Nb1 P1 (I4$_1$md, tetragonal) by DFT (PBE) → cell volume per atom 16.0 Å³/atom
SiBr4 (P-43m) by HSE06@PBE → theoretical energy band gap 4.71 eV
Al1 As2 Br2 Nb1, 2D sheet, biaxially strained in plane by -1.6% by HSE06@PBE → theoretical smallest direct gap 1.250 eV
Br6 Cd1 Sn1 (R3, rhombohedral) by PET-OMAD-S+D3(BJ) (machine-learned potential) → polycrystalline shear modulus in the Voigt-Reuss-Hill approximation 9.17 GPa, Hill-averaged Young's modulus 23.36 GPa, single-crystal elastic constant C11 35.09 GPa, single-crystal elastic constant C12 14.07 GPa, single-crystal elastic constant C13 7.98 GPa, single-crystal elastic constant C33 26.95 GPa
N1 Na1 O2 (Imm2, orthorhombic), biaxially strained by -2.4% in the (100) plane by PBE0@PBE → theoretical smallest direct gap 5.472 eV; vs experiment: unstrained N1 Na1 O2 (Imm2): optical gap = 3.14 eV (293.15 K, optical absorption edge)
Bi1 Ca4 O1 P1 (I4mm, tetragonal) by r2SCAN meta-GGA → cell volume per atom 24.4 Å³/atom
Al3 B5 N8 (C2, monoclinic) by PET-OMat-S (machine-learned potential) → formation energy -1.07 eV per atom
V2S2O11 (C2/c) by PBE+U → cell volume per atom 13.6 Å³/atom; vs experiment: V2S2O11 (P21/c): volume = 13.47 Å³/atom (diffraction)